{"compound": "2H-WTe2", "space_group": "P63/mmc", "system": "+0.8% uniaxial strain along [0001]", "method": "rVV10", "calculated band gap [eV]": 0.80, "lab value": "WTe2 (1T' monolayer, Pmn21): band gap = 0.06 eV (monolayer, film, ARPES)"}
{"compound": "NbPtAl₂", "space_group": "P4/mmm, #123", "method": "HSE06", "calculated band gap [eV]": 0.00}
{"compound": "IrSn2", "space_group": "Fm-3m", "method": "optB86b-vdW", "volume [Å³ per atom]": 21.8, "lab value": "volume = 21.22 Å³/atom (diffraction)"}
{"compound": "Ti₃Mn₂Fe", "space_group": "P4/mmm, #123", "method": "GAM", "remark": "doubtful", "density of states within about 0.2 eV of the Fermi level [states/eV per atom]": 1.174, "spin polarisation near the Fermi level [%]": -45.11, "largest spin moment on one atom [μB]": 2.490}
{"compound": "WSO₂", "space_group": "Cmmm, #65", "method": "HSE06", "remark": "doubtful: the cell and its end members may not have kept one structure", "energy of mixing from WO3 and WS3 in the P6/mmm structure [meV/atom]": 287.7}
{"compound": "Ti₈Mo₂CuNi", "space_group": "I4/mmm, #139", "method": "HSE06", "calculated band gap [eV]": 0.00}
{"compound": "Na₂MoBr₆", "space_group": "R3̄, #148", "system": "uniaxially strained by -1.5% along [112̄0]", "method": "HISS", "largest spin moment on one atom [μB]": 1.694}
{"compound": "PdPt₅Cu₂", "space_group": "I4/mmm, #139", "method": "PET-OMat-S (machine-learned potential)", "volume [Å³ per atom]": 14.7}
{"compound": "Nb₂Mo₃N₅", "space_group": "P6̄m2, #187", "system": "using the W₂Mo₃N₅ cell parameters", "method": "HSE12s", "calculated band gap [eV]": 0.00}
{"compound": "CuIn₂", "space_group": "P4/mmm, #123", "method": "BEEF-vdW", "density of states within about 0.2 eV of the Fermi level [states/eV per atom]": 0.383, "mean Fermi velocity [10⁵ m/s]": 11.15}
{"compound": "Ir2PdZn4", "space_group": "I4/mmm", "method": "optB86b-vdW", "density of states within about 0.2 eV of the Fermi level [states/eV per atom]": 0.218}
{"compound": "NaYS2", "space_group": "I41/amd", "method": "HSE06", "calculated smallest direct gap [eV]": 3.071}